Calculated properties

At the hybrid DFT (HSE06) level, BAl2As2Sb (Pm) shows a density of 4.369 g/cm³, a mean distance to the nearest neighbour of 2.271 Å, a lattice constant a of 6.858 Å, a lattice constant b of 3.892 Å, a lattice constant c of 9.581 Å and a β of the conventional cell of 90.42 °.
According to DFT (r2SCAN), Au2MgSiO4 (#12) has a density of 9.380 g/cm³, a mean distance to the nearest neighbour of 1.899 Å, a lattice constant a of 12.20 Å, a lattice constant b of 2.886 Å, a lattice constant c of 5.168 Å and a β of the conventional cell of 96.78 °.
According to DFT (r2SCAN), ZnSiAs2 (#33) has a density of 4.701 g/cm³, a mean distance to the nearest neighbour of 2.375 Å, a lattice constant a of 6.739 Å, a lattice constant b of 7.892 Å, a lattice constant c of 6.464 Å and a mean distance from Zn to its 4 nearest neighbours of 2.455 Å. Experimentally, ZnSiAs2 (chalcopyrite, I-42d) has a density of 4.7 g/cm³.
At the DFT (r2SCAN) level, Nb3B4 (#71) shows a density of 7.303 g/cm³, a mean distance to the nearest neighbour of 2.071 Å, a lattice constant a of 3.145 Å, a lattice constant b of 3.303 Å, a lattice constant c of 14.09 Å and a mean distance from the Nb site to its first shell of neighbours of 2.439 Å. Experiment gives it a density of 7.33 g/cm³ (D7b, orthorhombic) and a = 3.137, b = 3.305, c = 14.82 Å (diffraction, on the paper's own axes).
At the DFT (r2SCAN) level, KAlTe2 (I-42d) shows a density of 3.668 g/cm³, a mean distance to the nearest neighbour of 2.843 Å, a lattice constant a of 7.851 Å, a lattice constant c of 9.438 Å and a mean distance from the Te site to its 2 nearest neighbours of 2.625 Å.
According to DFT (r2SCAN), Sc4Au3 (R-3m) has a density of 8.576 g/cm³, a mean distance to the nearest neighbour of 2.832 Å, a lattice constant a of 4.723 Å, a lattice constant c of 23.17 Å and a mean distance from the Au site to its 8 nearest neighbours of 2.901 Å.
According to DFT (r2SCAN), HfNiSi2 (#129) has a density of 8.249 g/cm³, a mean distance to the nearest neighbour of 2.481 Å, a lattice constant a of 3.672 Å, a lattice constant c of 8.760 Å and a mean distance from the Hf site to its 12 nearest neighbours of 2.824 Å.
According to DFT (r2SCAN), CoAg2SnTe4 (#121) (remark: not the ground state) has a density of 5.964 g/cm³, a mean distance to the nearest neighbour of 2.666 Å, a lattice constant a of 6.227 Å, a lattice constant c of 12.98 Å and a mean distance from the Co site to its 4 nearest neighbours of 2.594 Å.
At the DFT (r2SCAN) level, ZrWIr6 (P-6m2) shows a density of 19.84 g/cm³, a mean distance to the nearest neighbour of 2.718 Å, a lattice constant a of 5.558 Å, a lattice constant c of 4.468 Å and a mean distance from the Zr site to its 12 nearest neighbours of 2.783 Å.
At the DFT (r2SCAN) level, Cu3Al (#166) shows a density of 7.309 g/cm³, a mean distance to the nearest neighbour of 2.539 Å, a lattice constant a of 2.645 Å, a lattice constant c of 24.48 Å and a mean distance from the Cu site to its 12 nearest neighbours of 2.593 Å.
At the DFT (r2SCAN) level, YSc3 (#194) shows a density of 3.448 g/cm³, a mean distance to the nearest neighbour of 3.296 Å, a lattice constant a of 6.846 Å, a lattice constant c of 5.311 Å and a mean distance from the Sc site to its 12 nearest neighbours of 3.362 Å.
At the DFT-PBEsol level, Pt8AgAu (#10) shows a density of 20.21 g/cm³, a mean distance to the nearest neighbour of 2.765 Å, a lattice constant a of 4.789 Å, a lattice constant b of 2.770 Å, a lattice constant c of 11.66 Å and a β of the conventional cell of 97.87 °.
According to DFT (r2SCAN), Zr2Hf3Ir (#166) has a density of 11.85 g/cm³, a mean distance to the nearest neighbour of 2.800 Å, a lattice constant a of 5.966 Å, a lattice constant c of 12.42 Å and a mean distance from the Hf site to its 6 nearest neighbours of 2.886 Å.
At the DFT (r2SCAN) level, Ca3PCl3 (Cmmm) shows a density of 2.333 g/cm³, a mean distance to the nearest neighbour of 2.840 Å, a lattice constant a of 8.034 Å, a lattice constant b of 8.035 Å, a lattice constant c of 5.681 Å and a mean distance from the Ca site to its 4 nearest neighbours of 2.841 Å.
According to DFT (r2SCAN), Rh2GaGe (Fm-3m) has a density of 10.42 g/cm³, a mean distance to the nearest neighbour of 2.622 Å, a lattice constant a of 6.055 Å and a mean distance from the Rh site to its 8 nearest neighbours of 2.622 Å.
According to DFT (r2SCAN), SrMg2P2 (#164) has a density of 2.840 g/cm³, a mean distance to the nearest neighbour of 2.704 Å, a lattice constant a of 4.294 Å, a lattice constant c of 7.256 Å and a mean distance from P to its 4 nearest neighbours of 2.603 Å.